TaMoCuAl5 [P4/mmm], -3% biaxial strain in the (001) plane, other dimensions held by optB88-vdW → electronic density of states near the Fermi level (within about 0.2 eV) 0.334 states/eV per atom
VWSSe3 [P3m1] by DFT-r2SCAN → electronic density of states near the Fermi level (within about 0.2 eV) 0.078 states/eV per atom, spin polarization near E_F -50.27 %, maximum local spin moment 1.067 μB
ZrSnS4 [P2/m], -1% uniaxial strain along [001] by PBE+D3(BJ) → strain energy per atom 0.559 meV/atom, uniaxial stress σ (positive in tension) -0.836 GPa
Cs4RhAgC4 [P-3m1] by DFT-PBEsol → heat of formation 0.23 eV atom⁻¹
TiNiSb (titanium nickel antimonide) [F-43m] by DFT-PBEsol → heat of formation -0.54 eV atom⁻¹
sulfur [P3121], +2.4% (11-20) biaxial strain, out-of-plane dimension fixed by PET-OMat-S+D3(BJ) (machine-learned potential) → lowest Γ-point phonon frequency excluding acoustic modes (imaginary reported as negative) 119.5 cm^-1
VCrCl6 (vanadium chromium chloride), free-standing 2D crystal, uniaxial strain of +1% in the sheet plane, transverse to the shortest primitive vector, no Poisson relaxation by DFT-PBE → magnetization M 0.62 μB/atom
Ba2SbVO6 [Amm2] by DFT-PBE (remark: without LO-TO splitting) → maximum zone-center phonon frequency (no LO-TO splitting) 823 cm^-1
sodium [Im-3m] by TPSS (remark: doubtful: the cell isn't fully relaxed) → mean atomic volume 38.1 Å³ per atom; vs measured: volume 39.49 Å³/atom (293 K, diffraction)
calcite-type vanadium borate [R-3c], (0001) plane strained biaxially by -0.5% by revPBE → calculated bandgap energy 0.00 eV
NbOs2 intermetallic [Fd-3m] by PET-OMat-S (machine-learned potential) → K_0 301 GPa
PdTa2Te5 (palladium tantalum telluride), free-standing 2D crystal by DFT (LDA) → vacuum work function 4.82 eV
nickel oxide [R-3m] by AM05+U → magnetization M 0.00 μB/atom
PbSi4C4Sn [P3m1], +2.4% biaxial strain in the (0001) plane by DFT-PBEsol → electronic density of states near the Fermi level (within about 0.2 eV) 0.192 states/eV per atom
Sr2RuNbO6 (strontium ruthenium niobium oxide) [P4/mmm] by DFT-PBE → electronic density of states near the Fermi level (within about 0.2 eV) 0.297 states/eV per atom, spin polarization near E_F 3.26 %, maximum local spin moment 0.362 μB
Pb2GeSe3 [P-3m1], P-3m1 ordering, 17% unlike pairs by HSEsol (remark: doubtful: it includes the strain energy of another functional's geometry) → energy relative to the P-3m1 ordering with 33% unlike pairs 2.805 meV/atom